| compound | space group | functional | theoretical Eg [eV] | experimental value |
|---|---|---|---|---|
| Be1 Li1 Sb1 | P6₃mc | DFT-HSE06 | 1.33 | - |
| O8 Sr2 Ti3 | C2/m | HSEsol | 4.56 | - |
| KTaCl6 | C2/c | DFT-HSE06 | 3.87 | - |
| orthorhombic potassium thioantimonate | - | DFT-r2SCAN | 2.70 | - |
| zircon-type titanium orthosilicate | - | DFT-HSE06 | 4.44 | - |
| Ag2InGaTe4 | I-4 | DFT-r2SCAN | 0.66 | AgGa0.5In0.5Te2 (alloy, I-42d): band gap = 1.16 eV (film, 295 K, optical absorption edge) |
| N3 Sc1 W1 | R3c | DFT-HSE06 | 2.44 | - |
| Sn1 Y1 Zr2 | Cmcm | DFT-r2SCAN | 0.00 | - |
| lutetium stannate | Fd3̄m | DD-r2SCANH with spin-orbit coupling | 5.51 | - |
| ordered LiSn₀.₅Ge₀.₅S₂ | I4̄2m | G0W0 with spin-orbit coupling | 2.58 | - |
| Mg2 O8 Ru3 | C2/m | DFT-HSE06 | 0.99 | - |
| Li2EuSiS4 | I-42m | DFT-HSE06 | 2.63 | - |